Calculated properties

Formula, Space group, Functional, Result, lab value
Cu2MgSiS4, Pmn21, revTPSS, a-axis length 7.558 Å; lattice parameter b 6.401 Å; unit cell dimension c 6.177 Å, "a = 7.563, b = 6.448, c = 6.179 Å (293 K, diffraction, on the paper's own axes)"
PtAs2, "Pa-3, cubic", MS2, a-axis length 5.957 Å, "a = 5.967 Å (pyrite type, X-ray diffraction)"
Ba5Nb4O15, "P-3m1, trigonal", rev-vdW-DF2, a-axis length 5.805 Å; unit cell dimension c 11.797 Å, "a = 5.788, c = 11.778 Å (5H)"
layered perovskite La2Ti2O7, "P21, monoclinic", vdW-DF3-opt2, a-axis length 7.781 Å; lattice parameter b 5.542 Å; unit cell dimension c 13.033 Å; lattice angle β 98.62 degrees, "a = 7.809, b = 5.546, c = 13.014 Å (powder diffraction, on the paper's own axes)"